Calculated properties

Compound; Space group; System; Functional; Remark; Calculated band gap [eV]; expt.
BaCu2Se2; P-3m1; (11-20)-oriented surface, film 4.2 angstroms in thickness; PBEsol+D3; -; 0.97; bulk BaCu2Se2 (Pnma): band gap = 1.63 eV (diffuse reflectance)
Au3Cu2; Fmmm; -; r2SCAN; -; 0.00; -
cubic perovskite strontium ferrate(IV); -; -; HISS; -; 0.00; SrFeO3 (Pm-3m): band gap = 0.0 eV (film, ellipsometry)
Ti5Mo3; P4/mmm; -; vdW-DF3-opt2; -; 0.00; Ti0.625Mo0.375 (alloy, bcc, Im-3m): band gap = 0 eV (a metal, no gap)
Cr3Co; -; slab cut parallel to the (001) plane, approx. thickness: 8 Å, orientation: {110} (parent cubic basis), substitution: Ni for outermost Co; PBEsol; doubtful; 0.00; -
Pt6Ni5Al; C2/m; -; HSE06; -; 0.00; -
Ge4N4SO; Cm; -; AK13; -; 3.52; -
La2Ni3PtSi3Ge; P-4m2; -; PBEsol; -; 0.00; -